Mo1 Pt1 Ti4 [No. 123] by EAM (force field) => highest Γ-point phonon frequency of the simulation cell 289.3 cm^-1
Al2 S1 Se2 [No. 9], -1% biaxial strain in the (010) plane by PET-MAD-S 1.6 (machine-learned potential) => volume 24.0 Å3/atom
tantalum(II) oxide [No. 225], on the lattice of TaC by r2SCAN-L => electronic density of states near the Fermi level (within about 0.2 eV) 0.646 states/eV per atom, average electron speed at the Fermi level 7.840 10⁵ m/s
In2 Ni1 Y1 [No. 63] by r2SCAN => E_f -0.54 eV per atom
Fe1 Mn1 Nb4 Ta4 [No. 65], +0.8% uniaxial strain along [010] by r2SCAN => electronic density of states near the Fermi level (within about 0.2 eV) 0.678 states/eV per atom, stress along the uniaxial loading direction (positive for tension) 1.948 GPa
Ge1 Li2 Ra1 Se4 [No. 121], +1.6% biaxial strain in the (001) plane by PBEsol => lowest zone-center optical phonon frequency (negative if imaginary) 53.21 cm^-1
In2 N4 Sc1 Y1 [No. 12] by LDA => theoretical minimum direct band gap 1.966 eV
S4 Sn3 Te2 [No. 164] by rVV10 => elastic stiffness coefficient c33 34.59 GPa, elastic stiffness coefficient c44 7.57 GPa, Voigt-Reuss-Hill Poisson ratio ν_VRH 0.317
Ta1 Ti2 Zr1 [No. 225] by LDA => volume 17.2 Å3/atom
B2 C1 Ni1 Rh1 Y1 [No. 119] by SevenNet-l3i5 (machine-learned potential) => elastic stiffness coefficient c44 32.97 GPa, Voigt-Reuss-Hill Poisson ratio ν_VRH 0.388, longitudinal acoustic velocity (polycrystalline average) 6.069 km/s, transverse sound velocity vt of the polycrystalline aggregate 2.596 km/s, elastic-constant Debye temperature TD 384.7 K
Ag1 Cu1 S1 Si1 Te3 Zn1 [No. 1], -0.8% biaxial strain in the (001) plane by HSE06 => theoretical bandgap 1.17 eV
Ba2 Ga1 O6 Sb1 [No. 225] by LDA (remark: doubtful: it includes the strain energy of another functional's geometry) => E_f -2.62 eV per atom
Cl3 In2 Na1 [No. 71] by r2SCAN+rVV10 => volume 27.5 Å3/atom
Ag1 Ca8 Pd3 [No. 89] by r2SCAN => volume 28.4 Å3/atom
Ba2 Bi1 O6 Ta1 [No. 12], +2% biaxial strain in the (100) plane by LDA => theoretical minimum direct band gap 2.368 eV; vs experiment: Ba2 Bi1 O6 Ta1 (R-3): band gap 3.2 eV (film, 40 nm, optical absorption)
RbKCaSnO4 [P2/m] by MACE-MPA-0+D3(BJ) (machine-learned potential) => bulk modulus 78 GPa
tungsten diphosphide [No. 36], +2% biaxial strain in the (100) plane by PBEsol => theoretical bandgap 0.00 eV; vs experiment: unstrained WP2 (Cmc21): band gap 0 eV (a metal, no gap)
Pb1 S1 Se1 Sn1 [No. 25], +1% biaxial strain in the (100) plane by AM05 => volume 26.8 Å3/atom
Ge3 Pb1 Ti8 [No. 44] by PET-MAD-S 1.6 (machine-learned potential) (remark: without LO-TO splitting) => highest Γ-point phonon frequency 300 cm^-1
Hf4CuGa [I422], on the lattice of Ta4CuGa by r2SCAN => lowest zone-center optical phonon frequency (negative if imaginary) 75.86 cm^-1
Hf1 O8 Si1 Sn2 [No. 35] by rSCAN => theoretical minimum direct band gap 2.704 eV
Mn2 Os1 Sn1 [No. 216] by LDA (remark: doubtful) => volume 13.7 Å3/atom
Cd1 Na2 O2 [No. 139] by r2SCAN => volume 15.2 Å3/atom
Be1 S1 Se4 Zn4 [No. 160] by HSE06 => bulk modulus 67 GPa
AcScTeO6 [P312], +2% uniaxial strain along [0001] by MACE-MPA-0+D3(BJ) (machine-learned potential) => strain-induced change in total energy 2.144 meV per atom, stress along the uniaxial loading direction (positive for tension) 2.362 GPa
GaAl3N4 [P-43m], +0.75% biaxial strain in the (111) plane by TASK => theoretical bandgap 4.62 eV; vs experiment: Al0.75Ga0.25N (alloy, wurtzite, P63mc): band gap 5.25 eV (film, 300 K, deep-UV photoluminescence)
Ga1 Rh1 Ru1 Zr1 [No. 216] by PBEsol => electronic density of states near the Fermi level (within about 0.2 eV) 0.100 states/eV per atom
Al2 Ni3 Y1 [No. 65] by PBEsol => theoretical bandgap 0.00 eV
ZrPtPb [F-43m] by LDA => conduction-band effective mass 0.78 m₀
Al1 In1 Zr6 [No. 200] by rev-vdW-DF2 => electronic density of states near the Fermi level (within about 0.2 eV) 1.193 states/eV per atom
As1 Mn1 S4 [No. 12] by LDA => bulk modulus 48 GPa
Pd1 Ta1 [No. 129], +1.6% uniaxial strain along [100] by r2SCAN => electronic density of states near the Fermi level (within about 0.2 eV) 0.520 states/eV per atom, average electron speed at the Fermi level 4.660 10⁵ m/s, strain-induced change in total energy 1.363 meV per atom, stress along the uniaxial loading direction (positive for tension) 1.753 GPa